Simulation summary

C4 Mo1 Ti3 in R-3m, rhombohedral was studied in GFN1-xTB (tight binding), where its volume equals 10 Å³ per atom.
Nb1 Ta2 W2 in C2/m, monoclinic was studied in r2SCAN+SOC, where its volume equals 17 Å³ per atom.
Within r2SCAN+D4, Ba3 Ca4 O7 in Immm, orthorhombic is found to have a volume of 17 Å³ per atom.
Within r2SCAN+SOC, MnP-type PtGe is found to have a volume of 16 Å³ per atom. In the lab, it shows a volume of 16.14 Å³/atom (diffraction).
Within HSE06, TlSe-type In0.5Ga0.5Se is found to have a volume of 26 Å³ per atom.
Within PBEsol, Cs2AgF3 in Immm is found to have a volume of 22 Å³ per atom.
Sb2 Ti5 W1 in P-4m2, tetragonal was studied in rev-vdW-DF2, where its volume equals 17 Å³ per atom.
Cu2 Te1 Y2 in P-6m2, hexagonal was studied in HSEsol, where its volume equals 23 Å³ per atom.
Within HSE06, elpasolite NaK2AlF6 is found to have a volume of 14 Å³ per atom. Experiment gives it a volume of 13.36 Å³/atom (diffraction).
Within PBEsol, ordered Cd0.25Hg0.75Se in Pm-3m, cubic is found to have a volume of 23 Å³ per atom.
ordered LaSBr0.5I0.5 in Pmm2, orthorhombic was studied in r2SCAN+D4, where its volume equals 36 Å³ per atom.
Ge2 Pt1 Si1 Sr1 in Fmm2, orthorhombic was studied in PBEsol, where its volume equals 19 Å³ per atom.
Within r2SCAN, Cu2 Ge1 S1 Se2 in Cmc2_1, orthorhombic (ε_biax = +1.2% in the (010) plane) is found to have a volume of 21 Å³ per atom.
2H-NbS2 in P6_3/mmc, hexagonal (ε_biax = +1.2% in the (0001) plane) was studied in HSE06+D3(BJ), where its volume equals 18 Å³ per atom.
Al2 C3 Ta1 in P-3m1, trigonal (ε_biax = -1% in the (10-10) plane) was studied in HSE06, where its volume equals 10 Å³ per atom.
Within r2SCAN+SOC, Ru2Cu2Zn3Cd in Fmmm (-1% biaxial strain in the (001) plane) is found to have a volume of 14 Å³ per atom.